Formula & Symmetry & Case & Functional & Remark & Result & experiment \\
\hline
FeIr2Rh & I-4m2 & at 4 GPa & r2SCAN & - & lowest Γ-point phonon frequency excluding acoustic modes (imaginary reported as negative) 136.3 cm^-1 & - \\
WSTe & R3m & at 4.5 GPa & MACE-MPA-0+D3(BJ) (machine-learned potential) & - & atomic volume 20 Å^3/atom & - \\
HfTi$_{2}$Pt$_{4}$As$_{4}$ & I$\bar{4}$2m & - & PBEsol & - & m$_{e}$* 0.33 mₑ & - \\
ZnZr$_{2}$N & R$\bar{3}$m & - & PBEsol & - & density of states N(E) averaged over approximately E$_{F}$ ± 0.2 eV 0.577 states/eV per atom; mean magnitude of the group velocity on the Fermi surface 3.463 10⁵ m/s; Voigt–Reuss–Hill shear modulus 59.45 GPa; VRH-averaged elastic modulus E 155.6 GPa; single-crystal elastic constant C11 268.6 GPa; single-crystal elastic constant C12 67.00 GPa & - \\
Ni6SnPb & Cmmm & - & PBEsol & - & speed of sound (longitudinal, polycrystalline) 4.858 km/s; transverse elastic wave velocity in the polycrystal 2.331 km/s; θ$_{D}$ from the mean sound velocity 333.7 K & - \\
AgNaSn$_{2}$Cl$_{6}$ & R3 & - & r2SCAN & - & atomic volume 30 Å^3/atom & - \\
Ba$_{2}$Sr$_{2}$Ti$_{2}$Se$_{7}$S & P1 & - & PBEsol & - & hole effective mass m$_{h}$* harmonically averaged over directions 0.909 mₑ; Voigt–Reuss–Hill shear modulus 12.91 GPa; VRH-averaged elastic modulus E 34.16 GPa; highest zone-center phonon frequency of the computed cell 441.6 cm^-1; mixing energy relative to BaSrTiS$_{4}$ and BaSrTiSe$_{4}$ in the P21/m structure -1.802 meV atom⁻¹; VRH Poisson's ratio 0.323 & - \\
YSc2AlN4 & R-3m & at 9 GPa & PET-OMat-S (machine-learned potential) & - & atomic volume 11 Å^3/atom & - \\
SrHfV2O8 & C2/m & +0.75% uniaxial strain along [001] & PBEsol & without LO-TO splitting & top zone-centre optical mode 960 cm^-1 & - \\
chalcopyrite AgAlS$_{2}$ & - & - & SevenNet-l3i5 (machine-learned potential) & - & ΔH$_{f}$ -0.8 eV per atom & - \\
Pt$_{2}$ZrS$_{4}$Te$_{2}$ & P3m1 & - & LDA & doubtful: it includes the strain energy of another functional's geometry & ΔH$_{f}$ -0.7 eV per atom & - \\
La$_{2}$Ge$_{2}$Se & R$\bar{3}$m & at the lattice parameters of La$_{2}$Ge$_{2}$Te & r2SCAN & - & mean nearest-neighbour distance 2.982 angstrom; mean Se-site bond distance (CN = 6) 3.264 angstrom & - \\
LuTiNO$_{2}$ & I2$_{1}$2$_{1}$2$_{1}$ & - & HLE17 & - & calculated electronic band gap 1.6 eV & - \\
chalcostibite CuSbS2 & Pnma & - & HSE06+D3(BJ) & without LO-TO splitting & top zone-centre optical mode 372 cm^-1 & CuSbS2 (orthorhombic chalcostibite, Pnma): highest zone-centre phonon 332 cm⁻¹ (film, Raman spectroscopy) \\
Hg2Zn3S2Te3 & R3m & - & PBEsol & - & lowest Γ-point phonon frequency excluding acoustic modes (imaginary reported as negative) 18.35 cm^-1 & - \\
CaC4S4 & I41/amd & - & r2SCAN+D3(BJ) & - & calculated electronic band gap 1.8 eV & - \\
YVO$_{4}$ & I4$_{1}$/amd & - & r2SCAN & without LO-TO splitting & top zone-centre optical mode 914 cm^-1 & highest zone-centre phonon 891 cm⁻¹ (powder, FT-Raman) \\
Ga$_{3}$AlP$_{2}$As$_{2}$ & Fmm2 & - & HSE06 & - & calculated electronic band gap 1.9 eV & - \\
YNi$_{2}$Ga & P6$_{3}$/mmc & - & WC & - & calculated electronic band gap 0.0 eV & - \\
GeF4 & I-43m & - & r2SCAN+D3(BJ) & - & lowest Γ-point phonon frequency excluding acoustic modes (imaginary reported as negative) 138.4 cm^-1 & - \\
ZrTiCl5F & I4mm & - & r2SCAN & not the ground state & ρ 2.513 g/cc; mean nearest-neighbour distance 2.310 angstrom; cell length a 7.028 angstrom; c-axis length 8.974 angstrom; average distance between F and its 2 nearest neighbours 2.059 angstrom; average distance between Cl and its 2 nearest neighbours 2.479 angstrom & - \\
Ba$_{3}$SrTaNbS$_{9}$ & P3m1 & - & MACE-MPA-0 (machine-learned potential) & - & lowest Γ-point phonon frequency excluding acoustic modes (imaginary reported as negative) -87.18 cm^-1 & - \\
Sn$_{4}$SiGe$_{5}$ & Imm2 & - & r2SCAN & - & atomic volume 27 Å^3/atom & - \\
Co$_{2}$NiIn$_{3}$ & P4/mmm & - & PBEsol+SOC & - & magnetic moment per atom 0.2 μ_B/atom & - \\
HfSiO$_{4}$ & I4$_{1}$/a & at the lattice parameters of HfGeO$_{4}$ & BLYP & - & calculated electronic band gap 4.3 eV & unstrained HfSiO4 (amorphous): band gap 6.0 eV \\
ZnScSe$_{2}$ & P4/mmm & at the lattice parameters of MgScSe$_{2}$ & HSE06 & - & density of states N(E) averaged over approximately E$_{F}$ ± 0.2 eV 0.339 states/eV per atom; mean magnitude of the group velocity on the Fermi surface 7.660 10⁵ m/s & - \\
TaNb2AsBi2 & Imm2 & - & SG4 & - & atomic volume 21 Å^3/atom & - \\
Ti3Co2PtGe3 & R32 & - & RPA@PBEsol & doubtful: it includes the strain energy of another functional's geometry & mixing energy relative to TiPtGe and TiCoGe in the P$\bar{6}$m2 structure 3.470 meV atom⁻¹ & - \\
SnBr$_{2}$I$_{2}$ & C2/c & - & SevenNet-0+D3(BJ) (machine-learned potential) & - & lowest Γ-point phonon frequency excluding acoustic modes (imaginary reported as negative) 20.54 cm^-1 & - \\
ZnWO$_{4}$ & I4$_{1}$/a & - & HSE06 & - & atomic volume 12 Å^3/atom & ZnWO4 (P2/c): volume 11.03 Å³/atom (diffraction) \\
Al$_{3}$BN$_{2}$P$_{2}$ & Cm & at the lattice parameters of Al$_{3}$BN$_{2}$As$_{2}$ & SG4 & - & calculated electronic band gap 0.3 eV & - \\
Ti$_{2}$InS & R3m & - & HSE06 & - & density of states N(E) averaged over approximately E$_{F}$ ± 0.2 eV 0.529 states/eV per atom; mean magnitude of the group velocity on the Fermi surface 3.644 10⁵ m/s & - \\